1. tetragonal Sn2NiNb4 (space group I4/mcm): r2SCAN magnetization M 0.00 Bohr magnetons per atom
2. monoclinic Pb3TeO6(100) (space group C2/c): r2SCAN+rVV10 ionization potential 5.34 eV
3. triclinic CdMg7Ge8As12P4 (space group P1): r2SCANh heat of formation -0.35 eV per atom
4. triclinic V8BaO21 (space group P-1), substitutional Rh on the vanadium site: the study of a defect (r2SCAN, against HSE06's band edges) defect formation energy (DFE) with EF at the center of the band gap, under defect-favoring growth conditions 1.81 eV
5. orthorhombic Ga2SrB2O7 (space group Cmcm): the study of doping limits (r2SCAN, against HSE06's band edges) EC − EF at the n-type doping limit 0.88 eV
6. tetragonal Pd2Mg4La (space group P42/mnm): r2SCAN V/N 21.4 Å^3/atom
7. alpha-NaFeO2-type BiKSe2: HSE06 calculated Eg (direct) 2.10 eV, calculated band gap with SOC 1.16 eV [observed: optical gap 1.09 eV (at room temperature, by diffuse reflectance, on a powder); BiKSe2 (alloy, Fm-3m): band gap 0.84 eV (diffuse reflectance)]
8. rhombohedral Co2Fe5 (space group R-3m): r2SCAN bulk modulus B0 196 GPa